With DFT (PBE), we obtain for tetragonal tantalum [P42/mnm, #136] a unit cell dimension a of 10.24 Å, a length of lattice vector c of 5.337 Å, a ρ_calc of 16.09 g/cm3, an average distance from each atom to its closest neighbor of 2.735 Å, a shortest bond length from Ta to its first coordination sphere of 2.662 Å and a maximum distance from Ta to its first-shell neighbors of 3.375 Å. In the lab, it shows a = 10.194, c = 5.313 Å (tetragonal beta-uranium type, X-ray diffraction) and a density of 16.326 g/cm³ (β).
Calculations on rhombohedral FeAl2B6 [R-3m, #166] with DFT (PBE) yield a magnetization M of 0.2 Bohr magnetons per atom.